First-principles data

Crystal, Symmetry, System, Functional, Remark, Result, expt.
Nb₂SiN, P4/mmm, -, PBE, -, lattice constant a 3.391 Å; lattice parameter c 4.868 Å; density ρ 6.760 g/cm^3; mean nearest-neighbour (NN) spacing 2.398 Å, -
Sb₂SeTe₂, -, "two-dimensional crystal, +4.8% biaxial strain in its plane", HSE06, -, electron affinity (EA) 5.11 eV, -
SnGeS4, P3m1, -, PBE, doubtful, harmonic average of the effective mass of holes over crystal directions 1.230 m₀, -
In₄Ga₄SSe₇, P3m1, +0.75% biaxial strain in the (0001) plane, PBE+D3(BJ), -, "harmonic average of the effective mass of holes over crystal directions 0.171 m₀; E_strained − E_unstrained 0.702 meV/atom; average in-plane normal stress (+ tensile, − compressive) 0.672 GPa", -
PbLaFeTiO6, F-43m, -, MACE-MPA-0 (machine-learned potential), -, volume per atom 12.5 Å³ per atom, -
cubic antiperovskite Ca₃NP, -, -, PBE, -, calculated minimum direct band gap 0.686 eV, -
BaB₂SnO₆, R3̄, -, PBEsol, -, volume per atom 12.9 Å³ per atom, -
GaNbC2, R3m, -, MACE-MPA-0 (machine-learned potential), without LO-TO splitting, top zone-centre optical mode 494 cm-1, -
HfTiBN, R3m, +1% biaxial strain in the (0001) plane, LAK, -, D(E) averaged from about 0.2 eV below to about 0.2 eV above EF 0.205 states/eV per atom; ⟨vF⟩ 4.752 10⁵ m/s, -
NbW₂MoSi₈, P2/m, "+1% biaxial strain in the (010) plane, other dimensions held", LDA, -, "D(E) averaged from about 0.4 eV below to about 0.4 eV above EF 0.218 states/eV per atom; average in-plane normal stress (+ tensile, − compressive) 5.138 GPa", -
Li₆CSe, P6̄m2, at 6 GPa, PBEsol, -, lattice constant a 3.891 Å; density ρ 2.402 g/cm^3; mean nearest-neighbour (NN) spacing 2.104 Å; min. Li–1NN distance 2.017 Å; longest Li–neighbour distance in the first coordination sphere 2.463 Å; ΔV/V0 -11.79 %, -
PbGeTi₂O₆, P4/mmm, -, SevenNet-l3i5 (machine-learned potential), without LO-TO splitting, top zone-centre optical mode 787 cm-1, -
V₆CoNi, Pm3̄, -, PBEsol, -, lattice constant a 4.600 Å; density ρ 7.221 g/cm^3; mean nearest-neighbour (NN) spacing 2.360 Å; min. Ni–1NN distance 2.574 Å; longest Ni–neighbour distance in the first coordination sphere 2.574 Å, -
Mo5B2Si, I4/mcm, -, revTPSS, -, calculated electronic band gap 0.00 eV, "band gap 0 eV (a metal, no gap)"
MoNbS₄, -, two-dimensional crystal, PBE, -, workfunction 6.01 eV, -
TeMoO₆, P2₁/m, on the lattice of WMoO6, PBE, doubtful, D(E) averaged from about 0.4 eV below to about 0.4 eV above EF 0.177 states/eV per atom, -
ordered Mg₀.₃₇₅Zn₀.₆₂₅O, P3m1, P3m1 order with 12% unlike pairs, rigid-ion Morse (force field), -, relative energy taking the P3m1 atomic ordering with 38% unlike-species pairs as zero 0.247 meV/atom, -
MgCd2Zn2S5, R3m, -, WC, -, volume per atom 22.4 Å³ per atom, -
Ta₂Mo₂Co₁₁Ni, Amm2, "-2.25% biaxial strain in the (001) plane, other dimensions held", PBEsol, doubtful, E_strained − E_unstrained 25.55 meV/atom, -
SrAl₂NbO₆, P3̄m1, -, MACE-MPA-0 (machine-learned potential), -, min. optical phonon freq. at Γ (imag. as negative) 95.86 cm-1, -
TaNb₂N₃, P2/m, -, r2SCAN, -, volume per atom 10.7 Å³ per atom, -
La₂ScInO₆, P4/mmm, -, PBEsol, doubtful, harmonic average of the effective mass of holes over crystal directions 0.633 m₀, -
YSc₂In₂N₅, R3m, -3% biaxial strain in the (0001) plane, WC, -, calculated minimum direct band gap 1.370 eV, -
BaSr₂P₂O₈, R3̄m, "+4.5% biaxial strain in the (0001) plane, other dimensions held", LDA, -, calculated electronic band gap 4.46 eV, -